DFT results

- (100)-oriented Bi4Ti surface (P4/mcc), 13.9 Å thick layer: vdW-DF work function φ 4.3 eV
- (001)-oriented rock-salt InSe surface, 8.7 Å thick layer: r²SCAN+SOC work function φ 4.3 eV [expt.: InSe (R3m): work function = 4.5 eV ((001) face, XPS secondary-electron cutoff)]